Calculated properties

HSE06 gives BaGe7P12 (R-3, #148) a calculated widest band gap in the vicinity of the Fermi level of 1.616 eV and a calculated energy separation between the highest filled and lowest empty states of 1.616 eV. Experiment gives it a band gap of 1.6 eV (powder, diffuse reflectance).
HSE06 gives P replacing Te in Sr2OTe (P4/nmm, #129) (site fraction 1/8) a calculated widest band gap in the vicinity of the Fermi level of 1.291 eV, a calculated energy separation between the highest filled and lowest empty states of 1.163 eV and a total magnetic moment per cell of 1 μB.
DD-r2SCANH gives Ba replacing Sr in tetragonal SrMoO4 (site fraction 1/8) a calculated widest band gap in the vicinity of the Fermi level of 6.686 eV and a calculated energy separation between the highest filled and lowest empty states of 6.686 eV.
HISS gives S replacing O (next to 1 Mg and 3 Ti) in karrooite (MgTi2O5) (site fraction 1/30) a calculated widest band gap in the vicinity of the Fermi level of 4.137 eV and a calculated energy separation between the highest filled and lowest empty states of 4.137 eV. Experimentally, undoped MgTi2O5 (Cmcm) has a band gap of 3.6 eV (298 K).
r2SCAN+D3(BJ) gives Te replacing Se (site 3 of 3) in Ge2SSe3 (Cm, #8) (dopant: Te, 16.7%) a calculated widest band gap in the vicinity of the Fermi level of 1.071 eV and a calculated energy separation between the highest filled and lowest empty states of 1.071 eV.
r2SCANh predicts that Ba replacing Mg (6-fold site) in Mg3Nb6O11 (P-3m1, #164) (site fraction 1/6) has a calculated widest band gap in the vicinity of the Fermi level of 1.418 eV and a calculated energy separation between the highest filled and lowest empty states of 1.418 eV.
HSE06 predicts that P substituting for N in TaN (I41md) (1 in 18) (remark: doubtful: the k-points may have missed a band edge, or a crossing of bands) has a calculated widest band gap in the vicinity of the Fermi level of 0.723 eV and a calculated energy separation between the highest filled and lowest empty states of 0.723 eV. In the lab, undoped TaN (ε, hexagonal B35) shows a band gap of 0 eV (a metal, no gap).
r²SCAN gives S replacing Sb in Al6P5Sb (C2, #5) (site fraction 1/4) a calculated widest band gap in the vicinity of the Fermi level of 1.298 eV and a calculated energy separation between the highest filled and lowest empty states of 0.000 eV.
HISS predicts that Cr replacing Si in MgSiO3 post-perovskite (Cmcm, #63) (site fraction 1/12) has a calculated widest band gap in the vicinity of the Fermi level of 3.410 eV, a calculated energy separation between the highest filled and lowest empty states of 3.410 eV, a total magnetic moment per cell of 2 μB and a maximum spin magnetic moment on a single atom of 1.792 μB. In experiments on undoped MgSiO3 (enstatite, Pbca), the band gap is 8.8 eV (300 K, normal-incidence specular reflectance).
HSE06 predicts that Sc replacing Y in La2Y2Lu2O9 (P-3m1, #164) (site fraction 1/6) has a calculated widest band gap in the vicinity of the Fermi level of 5.299 eV and a calculated energy separation between the highest filled and lowest empty states of 5.299 eV.
HSE06 predicts that neutral Se on the S site (site 2 of 2) in Zn8S4Se3Te (Pmm2, #25) (periodic cell with 32 atoms) has a calculated widest band gap in the vicinity of the Fermi level of 1.901 eV and a calculated energy separation between the highest filled and lowest empty states of 1.901 eV.
HSE06+D3(BJ) gives tetradymite-type Sb2SeTe2 a calculated widest band gap in the vicinity of the Fermi level of 0.269 eV and a calculated energy separation between the highest filled and lowest empty states of 0.269 eV. In experiments on it, the band gap is 0.34 eV (296 K, optical transmission).